formula, space group, experiment, functional, remark, V/N [A^3/atom]
palladium tin selenide Pd5SnSe2, #139, -, BEEF-vdW, -, 19.5
lanthanum gallium aluminum oxide La3GaAl4O12, #8, -, GGA-PBEsol, -, 13.1
intermetallic Ba2Au2Sn, #71, -, PET-OMat-S (machine-learned potential), -, 31.4
iridium nickel germanide Ir7NiGe4, #12, -, GGA-PBEsol, -, 13.9
CsVO3, Pbcm, volume 19.11 Å³/atom (diffraction), r²SCAN, -, 19.4
SnNi4GeS8, #216, -, LDA, -, 16.6
B2NP, #115, -, GGA-PBEsol, -, 8.5
intermetallic Fe2Co3Ni2, #12, -, EAM (force field), -, 11.2
intermetallic MgTiAuAg, #216, -, r²SCAN, -, 17.1
Ba2SrZr2PbO9, P-3m1, -, GGA-PBEsol, -, 14.8
GaIn3Sb2As2, #38, -, optPBE-vdW, -, 33.6
nickel niobium germanide NiNbGe2, #129, -, PET-OMat-S (machine-learned potential), -, 15.1
intermetallic PtAu3, #123, -, GGA-PBEsol, -, 16.7
barium vanadium fluoride BaVF6, #148, -, PET-OMat-S+D3(BJ) (machine-learned potential), -, 14.3
Sn2In2AgCuSe8, #44, -, HSE, -, 25.2
intermetallic BaCaCd, #11, -, r²SCAN, -, 42.8
intermetallic Ta2MoFe, #225, -, PET-OMat-S (machine-learned potential), -, 15.6
intermetallic WRu2Pt, #63, -, r²SCAN+SOC, -, 14.3
rubidium lithium vanadium sulfide Rb2LiVS4, #70, volume 27.53 Å³/atom (diffraction), HSE, -, 28.8
tantalum tungsten arsenide Ta3WAs4, #9, -, SevenNet-l3i5 (machine-learned potential), doubtful: it relaxed to a cell whose proportions differ from the given one's by over 8%, 17.4
FeCo4Pd3B8, P1, -, GGA-PBEsol, -, 8.5
magnesium sesquicarbide, #12, -, r²SCAN, -, 10.8
GaIn2Hg3Te3I3, #157, -, rVV10, -, 36.7
AuAgRh2Ba4N2, #139, -, LDA, -, 23.4
GaIn2Bi2SbSe9, #8, -, PET-OMat-S+D3(BJ) (machine-learned potential), -, 25.7
intermetallic LaIrAl, #189, -, r²SCAN, -, 20.9
intermetallic YPdZn, #189, -, r²SCAN+D3(BJ), -, 19.1
calcium scandium indium oxide Ca2ScIn3O8, #8, -, PBE0-1/3, -, 12.3
Cd4SeTe2S, Pm, -, PET-OMAD-S (machine-learned potential), -, 30.2
sodium lithium gold bromide Na3LiAu4Br8, #166, -, PET-OMat-S (machine-learned potential), -, 33.9
Ag6InSb, I4/mmm, -, MS-PBEl, -, 19.0
intermetallic NiCo3, #221, -, OFR2, -, 10.4